DFT results

We ran DFT-r2SCAN on Au substituting for Pt in PtIn2 (space group Fm-3m) (1 in 8) and found that its D(E) averaged from about 0.4 eV below to about 0.4 eV above EF is 0.390 states/eV per atom.
When a P substitutional on Se (site 2 of 3) in Mg₂Hg₂TeSe₃ (space group R3m) (1 in 12) is calculated with DFT-PBEsol (remark: doubtful: the moment doesn't fit the electron count, so bands are partly filled on this k-mesh), the total magnetic moment per cell is 0.542 Bohr magnetons and the maximum atom-resolved spin moment is 0.059 Bohr magnetons.
When ZrPtSi₂(100) surface (space group Pmn2₁) (6.1 Å film) is calculated with DFT-PBEsol, the average distance from each atom to its closest neighbor is 2.533 angstrom, the height difference between the highest and lowest nuclei in the film is 4.316 angstrom and the minimum interatomic distance is 2.438 angstrom.
We ran rev-vdW-DF2 on a neutral N interstitial in NbS₂ (space group P6₃/mmc) (24-atom cell) (remark: doubtful) and found that its D(E) averaged from about 0.4 eV below to about 0.4 eV above EF is 0.467 states/eV per atom.
We ran PBEsol+U on rock-salt NiO(001) surface (10.2 Å film) (remark: doubtful) and found that its electron work function is 4.27 eV. Experimentally, NiO (Fm-3m) has a work function of 6.3 eV (photoemission spectroscopy).
We ran SevenNet-0 (machine-learned potential) on GaN and found that its enthalpy of formation is -0.51 eV atom⁻¹. Measurements on it find a formation enthalpy of -160 kJ/mol, or -0.81 eV/atom (298 K, thermochemical tables).
When a sheet of PtSSe (space group P21/m) (2 layers) is calculated with DFT (LDA), the VBM depth below vacuum is 5.25 eV.
When In₂AlAs₂Sb (space group Imm2) is calculated with DFT-HSE06, the calculated energy band gap is 0.77 eV.
We ran DFT (LDA) on WC-type TaC (space group P-6m2) and found that its D(E) averaged from about 0.4 eV below to about 0.4 eV above EF is 0.719 states/eV per atom.
When zinc-blende CuCl(110) surface (11.5 Å film) is calculated with DFT (LDA) (remark: doubtful: the cells may differ in a second way, such as a distortion that only some of them made, so their differences needn't come from the stated change), the electron affinity is 4.17 eV.
We ran DFT-HSE06 on Ge₅Si(112̄0) surface (space group P3m1) (8.1 Å film, hydrogen-capped) and found that its VBM depth below vacuum is 4.94 eV.
We ran optB88-vdW on zinc-blende InN(110) surface (3.5 Å film) and found that its VBM depth below vacuum is 5.57 eV.
We ran DFT-r2SCAN on the (100) surface of LuNaSSe (space group I41md) (11.2 Å film) and found that its electron affinity is 2.69 eV.
When a two-dimensional crystal of InS (space group P6₃/mmc) (2 layers) is calculated with PBEsol+D3(BJ), the calculated smallest valence-to-conduction band gap at the same k-point is 1.372 eV. Experiment gives bulk InS (β, orthorhombic) a smallest direct gap of 2.58 eV.
We ran DFT-PBE on the neutral Sn vacancy in ZrSnTe (space group P4/nmm) (24-atom cell) and found that its D(E) averaged from about 0.4 eV below to about 0.4 eV above EF is 0.389 states/eV per atom.
We ran WC on a two-dimensional crystal of SiAs and found that its VBM depth below vacuum is 5.36 eV.
When β-SbO₂(001) surface (6.5 Å film) is calculated with DFT-PBEsol, the surface energy γ is 1.57 J/m^2.
When a neutral Pt vacancy (next to 3 S and 3 Te) in Pt2S3Te (space group P3m1) (24-atom cell) is calculated with PBE+D3(BJ), the D(E) averaged from about 0.4 eV below to about 0.4 eV above EF is 0.291 states/eV per atom.
When the (010) surface of marcasite-type OsP2 (space group Pnnm) (11.8 Å film) is calculated with DFT-HSE06, the VBM depth below vacuum is 5.92 eV.
We ran DFT-PBEsol on VCrAs₂ (space group Pmc2₁) and found that its V/N is 14.1 Å³/atom.
We ran DFT-PBEsol on Hf₂Zr₂TaNbN₆ (space group Amm2) and found that its enthalpy of formation is -1.65 eV atom⁻¹.
When ZnGeAsP (space group I2₁2₁2₁) is calculated with DFT-PBE, the effective mass of electrons is 0.04 mₑ.
When the neutral As vacancy in Al₃PAs₂ (space group I4̄m2) (54-atom cell, from the pure elements) is calculated with DFT-PBE (remark: doubtful: it includes the strain energy of another functional's geometry), the formation energy is 3.69 eV.
We ran DFT-PBEsol on MnP-type CrP (space group Pnma) (remark: doubtful: it includes the strain energy of another functional's geometry) and found that its enthalpy of formation is -0.62 eV atom⁻¹. Experiment gives it a formation enthalpy of -106.7 kJ/mol (298 K, relative to red phosphorus).
We ran DFT (LDA) on K2PdBr4 (space group P4/mmm) and found that its calculated energy band gap is 1.08 eV. Measurements on it find an optical gap of 1.82 eV (single crystal, 8 K, optical absorption).
We ran DFT-PBE on HfSn₂SiO₈ (space group C2) and found that its effective mass of electrons is 0.75 mₑ.
We ran optB86b-vdW on tetragonal rutile SnO₂(001) surface (4.9 Å film) (remark: doubtful: it includes the strain energy of another functional's geometry) and found that its surface energy γ is 2.31 J/m^2.
We ran DFT-PBE on NbV₅Sn₂ (space group P4̄m2) and found that its ΔH_mix relative to V₃Sn (Pm3̄n) and Nb₃Sn (Pm3̄n) is 20.53 meV/atom.
We ran PBE+D3(BJ) on a sheet of 1T-SnSe2 (space group P-3m1) (3 layers) and found that its cleavage energy is 0.37 J/m^2.
We ran MACE-MPA-0 (machine-learned potential) on NbNiAl2 (space group I-4m2) and found that its Hill shear modulus is 34.66 GPa, its Young's modulus (Voigt–Reuss–Hill average) is 96.44 GPa, its c11 is 186.2 GPa, its c12 is 181.4 GPa, its c13 is 104.7 GPa and its c33 is 190.8 GPa.
We ran DFT-r2SCAN on CrNbO₄(100) surface (space group I4̄m2) (3.9 Å film) and found that its maximum atom-resolved spin moment is 2.823 Bohr magnetons.
When a film with its surfaces parallel to the (111) planes of NiSi₂ (about 9 Å thick) is calculated with DFT-PBE, the electron work function is 4.50 eV.